Q: What does mTASK give for a germanium atom occupying a boron lattice site (Ge(B)) in cubic lithium tetracyanoborate (space group P-43m, No. 215) (sublattice concentration 1/4)?
A: The computed largest gap near E_F is 6.870 eV and the computed energy separation between the highest filled and lowest empty states is 0.000 eV.

Measurements on undoped LiO (P63/mmc) find an optical gap of 3.0 eV (powder, 295 K, UV/Vis diffuse reflectance).
Task: estimate the B3PW91 result for an iron atom occupying a lithium lattice site (Fe(Li)) (site 1 of 2) in Föppl-structure lithium peroxide (sublattice concentration 1/36).
Answer: computed largest gap near E_F 1.178 eV, computed energy separation between the highest filled and lowest empty states 0.954 eV, total spin magnetic moment of the cell 1 μ_B and largest on-site spin moment 0.736 μ_B

Experiment gives CaMoO4 (I41/a) a band gap of 4.76 eV (single crystal, optical absorption edge).
Task: estimate the r2SCANh result for scheelite-type calcium molybdate.
Answer: computed largest gap near E_F 4.646 eV and computed energy separation between the highest filled and lowest empty states 4.646 eV

Q: What does HSE06 give for Ca substituting for Y in YAlO3 (space group Pnma) (1 in 8)?
A: The computed largest gap near E_F is 7.154 eV, the computed energy separation between the highest filled and lowest empty states is 0.000 eV, the total spin magnetic moment of the cell is 1 μ_B and the largest on-site spin moment is 0.165 μ_B.

Q: What does DD-r2SCANH give for Ca2Al2O5 (space group Ima2)?
A: The computed largest gap near E_F is 6.984 eV and the computed energy separation between the highest filled and lowest empty states is 6.984 eV.

When undoped Cu2ZnSiSe4 (orthorhombic, wurtzite-derived, Pmn21) is measured, the band gap is 2.2 eV.
Q: What does LDA give for an antimony atom occupying a copper lattice site (Sb(Cu)) in wurtzstannite copper zinc silicon selenide (sublattice concentration 1/8)?
A: The computed largest gap near E_F is 0.222 eV and the computed energy separation between the highest filled and lowest empty states is 0.222 eV.

Task: estimate the rSCAN result for a neutral S vacancy (site 3 of 3) in Pb7S5Se2 (space group R-3m) (42-atom cell).
Answer: computed largest gap near E_F 0.414 eV and computed energy separation between the highest filled and lowest empty states 0.414 eV

Q: What does GGA-PBEsol give for monoclinic B3PAsSb (space group Cm, No. 8)?
A: The computed largest gap near E_F is 0.579 eV and the computed energy separation between the highest filled and lowest empty states is 0.579 eV.

Q: What does r²SCAN give for Re substituting for Ni in NiTa2O6 (space group P42/mnm) (1 in 4) (remark: doubtful)?
A: The computed largest gap near E_F is 0.663 eV.

Q: What does HSE06+D3(BJ) give for Hf3Zr2S9Se (space group P3m1)?
A: The computed largest gap near E_F is 1.156 eV and the computed energy separation between the highest filled and lowest empty states is 1.156 eV.

Task: estimate the GW (G0W0 from HSE06) result for S substituting for O (site 1 of 4) in K3V5O14 (space group P31m) (1 in 28).
Answer: computed largest gap near E_F 4.350 eV and computed energy separation between the highest filled and lowest empty states 4.350 eV

In experiments on SrTiO3 (perovskite, I4/mcm), the band gap is 3.25 eV (single crystal, 8 K, time-gated photoluminescence).
Q: What does HSE06 give for a fluorine atom occupying an oxygen lattice site (F(O)) (6-fold site) in antiferrodistortive strontium titanate (4.17% F doping)?
A: The computed largest gap near E_F is 3.149 eV and the computed energy separation between the highest filled and lowest empty states is 0.000 eV.

Q: What does HSE06+D3(BJ) give for a phosphorus atom occupying a selenium lattice site (P(Se)) (site 3 of 3) in trigonal ZrSn2Se6 (space group P-3m1, No. 164) (sublattice concentration 1/24)?
A: The computed largest gap near E_F is 0.742 eV and the largest on-site spin moment is 0.217 μ_B.

Q: What does DD-RSH-CAM give for a neutral phosphorus-site vacancy (V(P)) in orthorhombic Al7P2As5 (space group Imm2, No. 44) (supercell size: 28 atoms)?
A: The computed largest gap near E_F is 0.683 eV, the computed energy separation between the highest filled and lowest empty states is 0.479 eV, the total spin magnetic moment of the cell is 1 μ_B and the largest on-site spin moment is 0.093 μ_B.

Task: estimate the r²SCAN result for ReGe5N6O3 (space group P1) (middle pair).
Answer: computed largest gap near E_F 2.061 eV and computed energy separation between the highest filled and lowest empty states 0.728 eV

When undoped SrSnO3 (Pnma) is measured, the band gap is 4.16 eV.
Q: What does r2SCAN+rVV10 give for H substituting for O (4-fold site) in orthorhombic SrSnO3 (space group Pnma) (1 in 24)?
A: The computed largest gap near E_F is 2.922 eV and the computed energy separation between the highest filled and lowest empty states is 0.000 eV.